Simulation summary

alpha-cristobalite silicon(IV) oxide, C substitutional on O (C(O)), 6.25% C; HSE06 hybrid DFT; calculated largest energy gap near the Fermi level: 4.099 eV; calculated HOMO-LUMO gap: 4.099 eV; cell spin magnetic moment: 2 μ_B; maximum local spin moment: 1.035 μ_B; vs measured: undoped SiO2 (quartz, P3121): band gap = 9.0 eV (approximate)
ilmenite-type magnesium metagermanate, Sn substitutional on Mg (Sn(Mg)), 1 in 8; vdW-DF3-opt1; calculated largest energy gap near the Fermi level: 2.201 eV; calculated HOMO-LUMO gap: 1.479 eV; vs measured: undoped MgGeO3 (Pbca): optical gap = 5.68 eV (polycrystal, 295 K, diffuse reflectance)
HgCd2Mg3S6 in Cm, no. 8, Ga substitutional on Cd (Ga(Cd)) (site 2 of 2), 1 in 6; HSE06 hybrid DFT; calculated largest energy gap near the Fermi level: 2.269 eV; calculated HOMO-LUMO gap: 0.000 eV
Ba2ZrTiN4 in P4mm, neutral Ba vacancy (14-fold site), 32-atom cell; optPBE-vdW; calculated largest energy gap near the Fermi level: 0.863 eV; calculated HOMO-LUMO gap: 0.000 eV
InCs2Cl5 in P4/mmm, no. 123; PBEsol+D3(BJ); calculated largest energy gap near the Fermi level: 2.914 eV; calculated HOMO-LUMO gap: 2.914 eV
ZnTiNb2O8 in P2, neutral Ti-on-Nb antisite (4-fold site), 24-atom cell; r2SCAN meta-GGA (remark: doubtful: the cell's symmetry or starting geometry may have kept it from a lower structure); calculated largest energy gap near the Fermi level: 2.777 eV; calculated HOMO-LUMO gap: 0.000 eV
ordered AlP0.8Sb0.2 in I-4, no. 82, neutral Al on the Sb site (Al(Sb)), 40-atom cell; DFT (PBEsol) (remark: doubtful); calculated largest energy gap near the Fermi level: 0.374 eV
gallium monosulfide in R-3m, no. 166; TASK; calculated largest energy gap near the Fermi level: 2.675 eV; calculated HOMO-LUMO gap: 2.675 eV; vs measured: GaS (3-layer polytype, R-3m): band gap = 2.55 eV (film, room-temperature photoluminescence)
zinc telluride in P-3m1, no. 164, neutral Te on the Zn site (Te(Zn)), 36-atom cell; r2SCAN+D3(BJ); calculated largest energy gap near the Fermi level: 1.115 eV; calculated HOMO-LUMO gap: 1.115 eV; vs measured: undoped ZnTe (cubic, F-43m): band gap = 2.26 eV (300 K)
BaSr2MgSi2O8 in P-3m1, In substituting for Si, 1 in 6; r2SCAN+D3(BJ); calculated largest energy gap near the Fermi level: 3.292 eV; calculated HOMO-LUMO gap: 0.933 eV
cubic trihafnium tetranitride; mTASK; calculated largest energy gap near the Fermi level: 1.738 eV; calculated HOMO-LUMO gap: 1.738 eV; vs measured: band gap = 1.8 eV (at an unstated temperature, by x-ray absorption and emission)
GaSF, Cd substitutional on Ga (Cd(Ga)) in a sheet, 1 in 12; HSE06 hybrid DFT; calculated largest energy gap near the Fermi level: 4.123 eV; cell spin magnetic moment: 1 μ_B; maximum local spin moment: 0.217 μ_B
yttrium monoaluminate in Pnma, no. 62, H substitutional on O (H(O)) (5-fold site), 8.33% H; HSE06 hybrid DFT; calculated largest energy gap near the Fermi level: 4.611 eV; calculated HOMO-LUMO gap: 1.376 eV; cell spin magnetic moment: 1 μ_B; maximum local spin moment: 0.109 μ_B
BiTlLi2Cl6 in R-3, no. 148, Na substitutional on Li (Na(Li)), 1 in 6; HSE06 hybrid DFT; calculated largest energy gap near the Fermi level: 4.259 eV; calculated HOMO-LUMO gap: 4.259 eV
chalcopyrite CuBSe2; HSE06 hybrid DFT; calculated largest energy gap near the Fermi level: 2.382 eV; calculated HOMO-LUMO gap: 2.382 eV
Sn2Li2Se3 in P-1, no. 2, Pb substitutional on Sn (Pb(Sn)), 1 in 10; DD-PBE0 (remark: doubtful: the cells may differ in a second way, such as a distortion that only some of them made, so their differences needn't come from the stated change); calculated largest energy gap near the Fermi level: 0.724 eV; calculated HOMO-LUMO gap: 0.724 eV
ordered In0.8Ga0.2P in I-4, no. 82, neutral H interstitial (H(i)), 30-atom cell; HSE06 hybrid DFT; calculated largest energy gap near the Fermi level: 1.489 eV; calculated HOMO-LUMO gap: 0.000 eV; vs measured: undoped In0.8Ga0.2P (alloy, F-43m): band gap = 1.54 eV (single crystal, 300 K, direct, absorption)
double perovskite Ba2CdWO6 in Fm-3m, Li substituting for Cd, 1 in 4; HSE06 hybrid DFT; calculated largest energy gap near the Fermi level: 4.271 eV; calculated HOMO-LUMO gap: 0.000 eV; maximum local spin moment: 0.049 μ_B
ZnCd2S2Te in Cm, no. 8, neutral Te vacancy defect (Vac(Te)), 36-atom cell; DFT (PBEsol); calculated largest energy gap near the Fermi level: 1.000 eV; calculated HOMO-LUMO gap: 1.000 eV
tetragonal calcium wolframate, Te substitutional on Ca (Te(Ca)), 1 in 8; HSE06 hybrid DFT; calculated largest energy gap near the Fermi level: 2.845 eV; calculated HOMO-LUMO gap: 1.877 eV
Ba4NaB3N6 in Im-3m, no. 229; HSE06 hybrid DFT; calculated largest energy gap near the Fermi level: 3.213 eV; calculated HOMO-LUMO gap: 3.213 eV
kesterite SnCu2BeSe4, Bi substitutional on Sn (Bi(Sn)), 1 in 4; HSE06 hybrid DFT; calculated largest energy gap near the Fermi level: 0.655 eV; calculated HOMO-LUMO gap: 0.000 eV
SnGe4O9 in C2; HSE06 hybrid DFT; calculated largest energy gap near the Fermi level: 4.620 eV; calculated HOMO-LUMO gap: 4.620 eV
ordered Mg0.75Zn0.25O in Imm2, no. 44, neutral Zn vacancy defect (Vac(Zn)), 32-atom cell; DFT (PBEsol) (remark: doubtful: the moment doesn't fit the electron count, so bands are partly filled on this k-mesh); calculated largest energy gap near the Fermi level: 2.519 eV; calculated HOMO-LUMO gap: 0.000 eV